Calculated properties

We ran DFT (PBEsol) on MgCuGe<sub>2</sub>O<sub>6</sub> (space group R3) (under an applied pressure of 6 GPa) and found that its volume is 9.5 Å³/atom.

Experimentally, unstrained ZnSiO3 (C2/c) has a volume of 11.05 Å³/atom (diffraction). When ZnSiO<sub>3</sub> (space group Imm2) (+1% biaxial strain parallel to (010)) is calculated with PET-OMat-S (machine-learned potential), the volume is 9.2 Å³/atom.

In experiments on Se (P21/c), the volume is 28.47 Å³/atom (173 K, diffraction). When Se (space group Pm-3m) is calculated with PBE+D3(BJ), the volume is 21.7 Å³/atom.

When MnWF6 (space group R-3) is calculated with PW91, the volume is 16.4 Å³/atom.

In the lab, BaSn (Cmcm) shows a volume of 38.53 Å³/atom (diffraction). When BaSn (space group Cmcm) is calculated with revPBE, the volume is 41.5 Å³/atom.

Experimentally, MnO (Fm-3m) has a volume of 10.98 Å³/atom (diffraction). When MnO (space group Pmc2<sub>1</sub>) is calculated with DFT (PBEsol), the volume is 12.2 Å³/atom.

We ran PET-OMat-S (machine-learned potential) on PdNiGe (space group P6<sub>3</sub>/mmc) and found that its volume is 13.8 Å³/atom.

Measurements on unstrained Fe3Pt (Pm-3m) find a volume of 14.49 Å³/atom (diffraction). We ran EAM (force field) on L12-ordered Fe<sub>3</sub>Pt (+1% biaxial strain parallel to (001)) and found that its volume is 11.9 Å³/atom.

We ran MACE-MPA-0 (machine-learned potential) on ScGaO<sub>3</sub> (space group R32) and found that its volume is 11.0 Å³/atom.

As measured, RuAs2 (Pnnm) at ambient pressure has a volume of 16.61 Å³/atom (diffraction). When marcasite-type RuAs<sub>2</sub> (space group Pnnm) (under an applied pressure of 16 GPa) is calculated with r2SCAN meta-GGA, the volume is 15.5 Å³/atom.

We ran DFT (PBEsol) on Ge<sub>3</sub>C (space group P-4m2) and found that its volume is 16.8 Å³/atom.

We ran r2SCAN meta-GGA on CdHgSeTe (space group P3m1) and found that its volume is 32.2 Å³/atom.

When In<sub>3</sub>Ga<sub>3</sub>As<sub>5</sub>Sb (space group Cm) (uniaxial strain ε = +0.75% along [010]) is calculated with DFT (PBE), the volume is 27.7 Å³/atom.

We ran DFT (PBEsol) on ordered MgS<sub>0.8</sub>Te<sub>0.2</sub> (space group I4/m) and found that its volume is 19.1 Å³/atom.

We ran PET-OMAD-S (machine-learned potential) on SiPSe<sub>3</sub> (space group P2<sub>1</sub>/c) and found that its volume is 23.5 Å³/atom.

When Ag<sub>2</sub>Cu<sub>3</sub>NiSn<sub>2</sub> (space group Pm) (-3% biaxial strain parallel to (100)) is calculated with PET-OMat-S (machine-learned potential), the volume is 15.6 Å³/atom.

We ran PET-OMat-S (machine-learned potential) on AuBiS<sub>2</sub> (space group Amm2) and found that its volume is 22.3 Å³/atom.

Experimentally, SiC (R3m) has a volume of 10.33 Å³/atom (diffraction). We ran RPBE on SiC (space group P3m1) and found that its volume is 10.7 Å³/atom.

When SrCuHfO<sub>4</sub> (space group I4mm) (under an applied pressure of 5 GPa) is calculated with PET-OMat-S (machine-learned potential), the volume is 12.2 Å³/atom.

We ran DFT (PBEsol) on Cd3Zn3S5Se (space group P3m1) (+2% uniaxial strain along [11-20]) and found that its volume is 22.6 Å³/atom.

We ran r2SCAN+rVV10 on Co<sub>3</sub>NiSi<sub>8</sub> (space group C2/m) and found that its volume is 12.5 Å³/atom.

We ran PET-OMat-S+D3(BJ) (machine-learned potential) on ScInSe<sub>2</sub>Te (space group R3m) and found that its volume is 25.9 Å³/atom.

We ran RPBE on CsCaI<sub>2</sub>Br (space group Pmmm) (+2% biaxial strain parallel to (001)) and found that its volume is 49.6 Å³/atom.

We ran DFT (PBE) on GeSi<sub>5</sub> (space group I-4m2) (-0.75% biaxial strain parallel to (001)) and found that its volume is 20.8 Å³/atom.